Calculated properties

* ScMnRhPt (space group F-43m): PBEsol density of states within about 0.2 eV of the Fermi energy 0.451 states/eV per atom, ⟨vF⟩ 4.304 10⁵ m/s, spin polarization near EF -30.35 %, elastic stiffness c11 161.9 GPa, elastic stiffness c12 173.9 GPa, elastic stiffness c44 89.05 GPa
* ordered Ga0.4Al0.6N (space group I4/mmm): PBE0 calculated band gap Eg 4.12 eV; vs experiment: Ga0.4Al0.6N (alloy, wurtzite, P63mc): band gap = 4.72 eV (film, 295 K, optical transmission)
* Ca2PtAu (space group P4/mmm): PBEsol (remark: doubtful) density of states within about 0.2 eV of the Fermi energy 0.412 states/eV per atom
* CuAgSn (space group R-3m): r²SCAN+SOC V/N 19.3 A^3/atom
* NaRh3B (space group P6/mmm), using the NaPt3B cell parameters: HSE06 density of states within about 0.2 eV of the Fermi energy 0.574 states/eV per atom
* TaNbSi (space group Fmmm): HISS calculated band gap Eg 0.00 eV
* ordered KBr0.25Cl0.75 (space group Imm2): PBEsol average ε∞ 2.108, zero-frequency electronic refractive index (directional average) 1.452
* LiAgAl2Te2Se2 (space group C2): PBEsol arithmetic mean of the Voigt and Reuss shear moduli 16.28 GPa, Hill Young's modulus EH 43.43 GPa, largest normal-mode wavenumber at the simulation cell's Brillouin-zone center 387.7 cm-1, ΔE_mix vs. I-42m LiAgAl2Se4 and I-42m LiAgAl2Te4 4.874 meV atom⁻¹, Poisson's ratio (Hill) 0.334, longitudinal wave velocity of the polycrystalline aggregate 3.752 km s⁻¹
* BaSbAuTe3 (space group P2_1/m): PBEsol Debye temperature ΘD from the average sound velocity 165.4 K
* ZrWN (space group Imma), on the lattice of TiWN: PBEsol room-temperature resistivity 16.2 μΩ cm
* BaAg2P2 (space group I4/mmm): HSE06 calculated band gap Eg 0.00 eV
* BaIrF6 (space group R-3m): SevenNet-l3i5 (machine-learned potential) formation energy -2.49 eV atom⁻¹
* CsI2 (space group C2/m), +2.25% shear strain between [010] and [100]: PBEsol energy relative to the unstrained structure 0.195 meV atom⁻¹, τ_shear 0.053 GPa
* KSe4S4 (space group I-4): r²SCAN+D4 density of states within about 0.4 eV of the Fermi energy 0.391 states/eV per atom
* FrNa3I4 (space group Cmmm): r²SCAN+D3(BJ)-ATM V/N 40.1 A^3/atom
* LaTeBr (space group P4/nmm), using the LaTeCl cell parameters: HSE06 calculated band gap Eg 0.88 eV
* Sc2GeSe (space group R-3m), +1.12% [0001]/[1-100] shear strain: PBEsol min. optical phonon freq. at Γ (imag. as negative) 152.1 cm-1
* MgBe3Se4 (space group P-43m): PET-OMAD-S (machine-learned potential) mean κ_lat (T = 300 K) 27.29 W/(m·K), mean κ_lat of the monoisotopic crystal at room temperature 32.20 W/(m·K)
* Sr2Cr2OTe2F2 (space group I4/mmm), at 12 gigapascals: r2SCAN V/N 17.0 A^3/atom
* ZrV3C4 (space group Pm-3m): PBEsol+DMFT long-time d-shell moment in the paramagnet (maximum over sites) 0.146 μB, largest instantaneous d-shell magnetic moment 1.738 μB, quasiparticle mass renormalization 1.187
* ordered BeZnS0.5Te1.5 (space group Pmm2): r2SCAN mh* (harmonic average over directions) 0.319 mₑ
* NiCuSb2 (space group P-3m1), ε_biax = -2% in the (11-20) plane: optB88-vdW calculated band gap Eg 0.00 eV
* ZrPt2Ag (space group I4/mmm): r2SCAN room-temperature resistivity 9.6 μΩ cm
* SrAg5 (space group F-43m): MACE-MPA-0 (machine-learned potential) V/N 21.8 A^3/atom; vs experiment: SrAg5 (P6/mmm): volume = 21.47 Å³/atom (diffraction)